DFT results

crystal & space group & method & V/N [Å^3/atom] & measured \\
\hline
Na6Li4Cr5F24 & I41/a & r²SCAN+U & 11.2 & - \\
Li5 Rh6 Ru4 Si5 & I4/mmm, No. 139 & DFT (PBE) & 12.2 & - \\
Co2 Cs2 O5 & C2/m, No. 12 & r²SCAN+U & 19.3 & - \\
Co2 Ge2 Ti1 W1 & I$\bar{4}$2d, No. 122 & r2SCAN meta-GGA & 14.5 & - \\
Ba2OTe & P4/nmm & HSE06 hybrid DFT & 32.2 & volume = 31.49 Å³/atom (200 K, diffraction) \\
In1 P1 S4 & I$\bar{4}$, No. 82 & r²SCAN+rVV10 & 24.0 & volume = 23.87 Å³/atom (diffraction) \\
AlB2-type TbB$_{2}$ & - & DFT (PBE) & 12.3 & volume = 12.20 Å³/atom (diffraction) \\
La3 Si1 Sn2 & Cmcm, No. 63 & r2SCAN meta-GGA & 30.2 & - \\
Ni3 O6 U1 & R$\bar{3}$, No. 148 & r²SCAN+rVV10 & 11.3 & - \\
Cd1 Co1 Cu1 Gd6 & Immm, No. 71 & r2SCAN meta-GGA & 26.8 & - \\
B1 MgO & - & DFT (PBE) & 9.6 & volume = 9.34 Å³/atom (296 K, diffraction) \\
Mg1 Pd1 & P4/mmm, No. 123 & r2SCAN meta-GGA & 15.7 & Mg1 Pd1 (Pm-3m): volume = 15.78 Å³/atom (diffraction) \\
Al3 Co1 Ni4 Zn2 & P4/mmm, No. 123 & r2SCAN meta-GGA & 11.6 & - \\
Br1 I1 O1 Rb4 & I4mm, No. 107 & r²SCAN+rVV10 & 37.1 & - \\
Hg3 Li8 S6 & C2, No. 5 & r2SCAN meta-GGA & 18.8 & - \\
Cl1 Fe1 O1 & Pca2$_{1}$, No. 29 & r²SCAN+U & 21.4 & Cl1 Fe1 O1 (Pmmn): volume = 16.47 Å³/atom (diffraction) \\
Be1 Li2 O4 Si1 & I$\bar{4}$, No. 82 & r²SCANh & 8.7 & Be1 Li2 O4 Si1 (Pc): volume = 8.88 Å³/atom (diffraction) \\
Pd1 Pt1 Te2 & R3m, No. 160 & r²SCAN+rVV10 & 22.8 & - \\
Cs2NaAlF6 & Fm-3m & r²SCAN+rVV10 & 15.5 & Cs2NaAlF6 (R-3m): volume = 16.46 Å³/atom (diffraction) \\
YIrPtSi2 & P4/nmm & r2SCAN meta-GGA & 16.8 & - \\
F15 Pr1 Zr3 & R3m, No. 160 & DFT (PBE) & 14.8 & volume = 14.09 Å³/atom (293 K, diffraction) \\
Al2 Hf1 O5 & Cmcm, No. 63 & DFT (PBE) & 11.4 & - \\
Re2O3 & R-3c & DFT (PBE) & 10.6 & - \\
H1 Mn1 O4 Sn1 & Pc, No. 7 & r²SCAN+rVV10 & 9.9 & - \\